Calculated properties

Li2MnCoP2 (space group P-4m2), biaxially strained by +1% in the (001) plane by GGA-PBE → unit cell dimension a 3.742 Å, length of lattice vector c 5.842 Å, D_calc 3.851 g/cm³, mean nearest-neighbour (NN) spacing 2.355 Å, minimum distance from Li to its nearest neighbors 2.610 Å, distance from lithium to the furthest atom in its first coordination sphere 2.768 Å
rock-salt SnSe, biaxially strained by -2% in the (001) plane by GGA-PBE → V/N 27 Å³/atom [experiment: unstrained SnSe (Fm-3m): volume 27.27 Å³/atom (diffraction)]
wurtzite CdS (space group P63mc) by GW (G0W0 from PBE) → calculated band-gap energy 2.2 eV [experiment: band gap 2.42 eV (hexagonal)]
LiNO3 (space group R3m) by GW (G0W0 from PBEsol) → calculated direct gap Eg,dir 6.241 eV